In experiments on unstrained AlAs (cubic, F-43m), the band gap is 2.16 eV (indirect). When AlAs (-1% (111) biaxial strain) is calculated with B3LYP, the calculated band gap is 2.84 eV.
In experiments on CuBr (F-43m) at ambient pressure, the band gap is 2.94 eV (298 K). We ran B3LYP on γ-CuBr (F-43m) (at 0.5 GPa) and found that its calculated band gap is 1.89 eV.
Experimentally, unstrained Li3Sb (β, Fm-3m) has a band gap of 1.25 eV. We ran GW (G0W0@PBEsol) on cubic Li₃Sb (uniaxially strained by +1.6% along [110]) and found that its calculated band gap is 1.18 eV.
Measurements on unstrained BeS (F-43m) find a band gap of 5.5 eV. We ran GW (G0W0@PBE) on B3 BeS (+3% uniaxial deformation along [111], cell otherwise fixed) and found that its calculated band gap is 4.39 eV.
As measured, unstrained SrSe (Fm-3m) has a band gap of 3.81 eV (single crystal, optical spectra). We ran PBEsol on SrSe (Fm3̄m) (lattice fixed to that of SrS) and found that its calculated band gap is 1.72 eV.
When KInTe2 (I4/mcm) is calculated with LDA, the calculated band gap is 0.82 eV.
When CaSn (Cmcm) is calculated with revPBE, the calculated band gap is 0.00 eV.
When CuAu-ordered GaAlN₂ is calculated with r2SCAN, the calculated band gap is 3.35 eV.
We ran HSE06 on AlBAs₂ (R3m) (+0.8% (0001) biaxial strain) and found that its calculated band gap is 1.21 eV.
We ran PBE0 on B2AlP2Sb (P3m1) and found that its calculated band gap is 1.73 eV.
Measurements on CdIn2Te4 (I-4) find a band gap of 1.27 eV (optical absorption). We ran PBE on defect chalcopyrite CdIn₂Te₄ and found that its calculated band gap is 0.85 eV.
When GaAl₂As₃ (I4̄m2) (lattice fixed to that of GaAl₂P₃) is calculated with HSE06@PBE, the calculated band gap is 1.86 eV.
When Ir₃Rh (P6̄m2) is calculated with PBEsol, the calculated band gap is 0.00 eV.
When PdCdF₆ (R3̄) is calculated with HSE06@PBE, the calculated band gap is 4.00 eV.
We ran HSE06@PBE on LiNO₃ (R3̄c) and found that its calculated band gap is 5.23 eV.
In the lab, unstrained LiZnP (F-43m) shows a band gap of 2.04 eV (optical measurement at room temperature). When half-Heusler LiZnP (uniaxially strained by -1.5% along [111]) is calculated with r²SCAN+rVV10, the calculated band gap is 1.43 eV.
We ran HSE06 on half-Heusler YNiSb and found that its calculated band gap is 0.47 eV.
In the lab, Si (4H, P63/mmc) at ambient pressure shows an optical gap of 1.2 eV (single crystal). When hexagonal diamond Si (P63/mmc) (at 2 GPa) is calculated with GW (G0W0@PBE), the calculated band gap is 0.86 eV.
We ran LDA on LT-TiPtGe and found that its calculated band gap is 0.88 eV.
When MgCN₂ (R3̄m) is calculated with TPSS, the calculated band gap is 3.98 eV.
When unstrained HfZn2 (cubic Laves, MgCu2 type, Fd-3m) is measured, the band gap is 0 eV (a metal, no gap). When cubic Laves phase HfZn₂ (+1.6% (001) biaxial strain) is calculated with r2SCAN, the calculated band gap is 0.00 eV.
Measurements on unstrained SiC (6-layer polytype, P63mc) find a band gap of 3.02 eV (optical). We ran PBEsol on SiC (P3m1) (-1.5% (0001) biaxial strain) and found that its calculated band gap is 0.21 eV.
Measurements on Li2O (Fm-3m) find a band gap of 8.0 eV. When α-Li₂O is calculated with GW (G0W0@PBE), the calculated band gap is 7.39 eV.
In the lab, ZnS (P63mc) shows a band gap of 3.91 eV (2H, 2 K, gap at Gamma). When wurtzite ZnS (P6₃mc) (initial structure: wurtzite) is calculated with GW (G0W0@PBE), the calculated band gap is 3.44 eV.